Computed values

Calculations on CoNi2Ga (P4/mmm) with HSEsol yield a net magnetic moment of 0.69 μB/atom.

Calculations on TaNbAsSb (Pmm2) with PET-OMAD-S (machine-learned potential) yield a lowest optical phonon at the zone centre (negative if imaginary) of 52.13 cm⁻¹.

With r2SCAN, we obtain for ZnSe (zinc selenide) (R3m) a volume of 22.7 Å³/atom. In experiments on ZnSe (F-43m), the volume is 22.55 Å³/atom (diffraction).

Calculations on Ba2ZrSnO6 (Fm-3m) with HSE06+BSE yield a refractive index at 589 nm with excitons of 2.157.

With HISS, we obtain for HgNi (Pm-3m) (-2.25% biaxial strain in the (001) plane, other dimensions held) a computed band gap of 0.00 eV.

Calculations on Ir5Ni (P4/mmm) (+2% biaxial strain in the (110) plane) with vdW-DF yield a volume of 14.8 Å³/atom.

Calculations on Cs3PS3 (R3m) (+1.5% uniaxial strain along [1-100]) with MACE-MPA-0 (machine-learned potential) yield a volume of 36.1 Å³/atom.

With PET-MAD-S 1.6 (machine-learned potential), we obtain for orthorhombic platinum silicide (+6.75% shear strain between [010] and [100]) a lowest optical phonon at the zone centre (negative if imaginary) of 14.67 cm⁻¹.

With r²SCAN+SOC, we obtain for La2Pt2SbAs (C2/m) a computed band gap of 0.00 eV.

Calculations on Ga2S3 (gallium(III) sulfide) (I41md) with LDA yield a volume of 23.4 Å³/atom. Experiment gives Ga2S3 (Cc) a volume of 21.34 Å³/atom (294 K, diffraction).

Calculations on VIr2Zn (P4/mmm) (+1% biaxial strain in the (001) plane) with PBEsol (remark: without LO-TO splitting) yield a highest zone-center phonon frequency of 296 cm-1.

With PET-OMAD-S (machine-learned potential), we obtain for ordered Zr0.5Hf0.5N (P-6m2) a formation energy of -1.93 eV/atom.